Compound	Space group	Case	observed	Functional	Remark	Result
BPSe4	I-4	-	-	r2SCAN	doubtful: it includes the strain energy of another functional's geometry	formation energy -0.13 eV/atom
metallic silver	Fm-3m, #225	-	plasma energy 9.01 eV (Drude fit by eye to infrared optical constants)	AM05	-	density of states within about 0.2 eV of the Fermi level 0.257 states/eV per atom; mean Fermi velocity 14.50 10⁵ m/s; Drude plasma energy (mean over directions) 9.300 eV; resistivity times mean free path, ρλ (mean over directions) 8.377 10⁻¹⁶ Ω m²
3C-carborundum	-	-2.4% uniaxial deformation along [110]	-	GFN1-xTB (tight binding)	-	energy relative to the unstrained cell 7.342 meV/atom; uniaxial stress, positive in tension -8.741 GPa
HfTiB2	P4/mmm, #123	-	-	PET-OMat-S (machine-learned potential)	-	formation energy -0.34 eV/atom
Cu3Al2InO6	C2/m, #12	-	-	PBEsol	-	mean distance from Al to its 6 nearest neighbours 1.930 Å; mean distance from In to its 6 nearest neighbours 2.158 Å
AlYO3	P3m1	-	AlYO3 (orthorhombic perovskite, Pnma): density 5.35 g/cm³	PBEsol	-	density 4.606 g/cm³; mean distance to the nearest neighbour 1.964 Å; lattice constant a 3.316 Å; lattice constant c 6.203 Å; mean distance from the Al site to its 7 nearest neighbours 2.316 Å
germanium oxide	I4_1/amd, #141	-	GeO2 (phase not stated): density 4.25 g/cm³	PBEsol	-	density 5.508 g/cm³; mean distance to the nearest neighbour 1.878 Å; lattice constant a 3.722 Å; lattice constant c 9.107 Å; shortest distance from Ge to another atom 1.878 Å
InAl2BN4	P-42m	-1% uniaxial strain along [001]	-	PBEsol	-	longitudinal speed of sound in a polycrystal 8.769 km/s; transverse speed of sound in a polycrystal 4.950 km/s; elastic Debye temperature 756.6 K
Zr2TaNbN4	P-6m2, #187	-	-	MACE-MPA-0 (machine-learned potential)	-	elastic constant C44 135.9 GPa; Poisson's ratio (Hill average) 0.281; longitudinal speed of sound in a polycrystal 7.365 km/s; transverse speed of sound in a polycrystal 4.063 km/s; elastic Debye temperature 599.2 K
RuMo	R-3m	on the lattice of RuRh	-	PBEsol	-	phonon-limited resistivity at 300 K 10.6 μΩ cm
LaMgBN	P4/nmm, #129	-	-	PBEsol	-	phonon-limited resistivity at 300 K 25.2 μΩ cm
rock-salt BaS	Fm-3m	-0.5% biaxial strain in the (001) plane	unstrained BaS (NaCl structure, Fm-3m): smallest direct gap 3.94 eV (2 K, at X)	r2SCAN+D3(BJ)	-	calculated smallest direct gap 2.602 eV